Computed values

r2SCAN meta-GGA run on TiTaAl4 (Amm2) finished: D(E) averaged from about 0.2 eV below to about 0.2 eV above EF = 0.380 states/eV per atom
vdW-DF-C09 run on RbBrF6 (R-3), using the CsBrF6 cell parameters finished: calculated E_gap = 3.71 eV
DFT (PBEsol) run on Ti3Nb2C2N3 (Imm2) finished: D(E) averaged from about 0.2 eV below to about 0.2 eV above EF = 0.389 states/eV per atom
rSCAN run on Hf2CuZnSi4 (P-4m2) finished: D(E) averaged from about 0.2 eV below to about 0.2 eV above EF = 0.136 states/eV per atom
rigid-ion Morse (force field) run on α-LiAlO2 finished: atomic volume = 7.9 Å^3/atom; vs experiment: LiAlO2 (P41212): volume = 10.52 Å³/atom (diffraction)
DFT (PBEsol) run on MgHgS2 (P-4m2) finished: calculated direct gap Eg,dir = 1.077 eV
DFT (PBEsol) run on Ga2CS (P3m1), +2.4% biaxial strain in the (10-10) plane (remark: without LO-TO splitting) finished: ω_max(Γ) = 616 cm⁻¹
RPBE run on HgZn3S3Se (P3m1) finished: conduction-band effective mass = 0.13 m₀
SevenNet-0+D3(BJ) (machine-learned potential) run on LiInBr4 (Cmmm) finished: bulk modulus B0 = 21 GPa
DFT (PBEsol) run on Pt2Ni2GeSi3 (Pm), biaxially strained by -0.8% in the (010) plane finished: D(E) averaged from about 0.2 eV below to about 0.2 eV above EF = 0.268 states/eV per atom, energy difference ΔE with respect to the unstrained lattice = 1.097 meV per atom, mean in-plane stress σ∥ (positive = tensile) = -1.730 GPa
RPBE run on RuBC (P-6m2) (remark: not the ground state) finished: D(E) averaged from about 0.2 eV below to about 0.2 eV above EF = 0.690 states/eV per atom, average Fermi velocity = 4.020 10⁵ m/s, spin polarisation in the vicinity of the Fermi level = -8.38 %, largest atomic spin magnetic moment = 0.867 μ_B
PET-OMAD-S (machine-learned potential) run on Ag2TiWO6 (R3) finished: C44 = 22.02 GPa, Voigt-Reuss-Hill Poisson ratio ν_VRH = 0.400, longitudinal sound speed in the polycrystalline material = 4.864 km/s, vt (polycrystal) = 1.987 km/s, elastic Debye temperature θD = 297.4 K
r2SCAN meta-GGA run on Zr2Ni (I4/mcm) finished: D(E) averaged from about 0.2 eV below to about 0.2 eV above EF = 0.911 states/eV per atom
DFT (PBEsol) run on RhCd2 (P4/mmm), biaxially strained by +1.6% in the (001) plane finished: a = 4.589 Å, c lattice constant = 2.959 Å, density = 8.734 g/cm3, average nearest-neighbour interatomic distance = 2.730 Å, d_min(Cd–first shell) = 2.730 Å, maximum distance from Cd to its first-shell neighbors = 3.245 Å
DFT-LDA run on Zr4S5Se3, sheet, +0.8% biaxial strain in its plane finished: ionization potential (IP) = 6.17 eV
DFT (PBE) run on fluorite-type PtSn2 finished: atomic volume = 23.4 Å^3/atom; vs experiment: volume = 22.19 Å³/atom (diffraction)